Calculated properties

Task: estimate the DFT (PBEsol) result for MgAg$_{2}$SiS$_{4}$ (No. 121).
Answer: theoretical band gap 1.47 eV

Q: What does HSE06 hybrid DFT give for Ag2HgGeTe4 (I-42m)?
A: The theoretical band gap is 0.23 eV.

Q: What does r2SCAN meta-GGA give for Lu$_{6}$As$_{2}$PSb$_{3}$ (No. 12)?
A: The bulk modulus is 77 GPa.

Q: What does HISS+SOC give for Pb$_{4}$S$_{2}$SeTe (No. 99) (ε_[100] = +1.5%, uniaxial) (remark: doubtful: the k-points may have missed a band edge, or a crossing of bands)?
A: The theoretical band gap is 0.18 eV.

Q: What does LDA (VWN) give for VCo2Al (Fm-3m)?
A: The net magnetic moment is 0.46 μB/atom.
Experiment gives it a saturation moment per atom of 0.46 μB (L2_1).

Q: What does r2SCAN meta-GGA give for Rb$_{2}$HgGeSe$_{4}$ (No. 121) (-1.5% (100) biaxial strain) (remark: without LO-TO splitting)?
A: The highest zone-center phonon frequency is 270 cm-1.

Task: estimate the vdW-DF3-opt1 result for cesium rubidium telluride (Cs$_{3}$RbTe$_{2}$) (No. 115) ((001) in-plane biaxial strain of +1.5%, no out-of-plane cell relaxation) (remark: without LO-TO splitting).
Answer: highest zone-center phonon frequency 80 cm-1

Task: estimate the HSE06 hybrid DFT result for wurtzite zinc monoxide (No. 186) (ε_[11-20] = -1%, uniaxial).
Answer: volume 11.9 Å³/atom
Experiment gives unstrained ZnO (P63mc) a volume of 11.80 Å³/atom (diffraction).